Simulation summary

1. Ca2ZnSn(010) [Amm2], 6.5 Å thick film: GGA-PBE vacuum work function 3.0 eV
2. SnGe [R-3m], (0001) surface, 21.2 Å film, hydrogen-capped: RPBE (remark: doubtful: it includes the strain energy of another functional's geometry) surface formation energy with respect to the bulk and H2 molecules 0.327 J m⁻²
3. ilmenite-type LiTaO3: r²SCAN ΔEf -2.9 eV/atom; vs experiment: LiTaO3 (rhombohedral, R3c): formation enthalpy = -1416 kJ/mol, or -2.935 eV/atom (powder, 298 K, oxide melt solution calorimetry with thermochemical cycle)
4. WSeTe [P-3m1], freestanding sheet, layer count 2: rVV10 avg. NN distance rNN 2.645 Å, thickness excluding van der Waals radii 10.23 Å, mean layer spacing 6.614 Å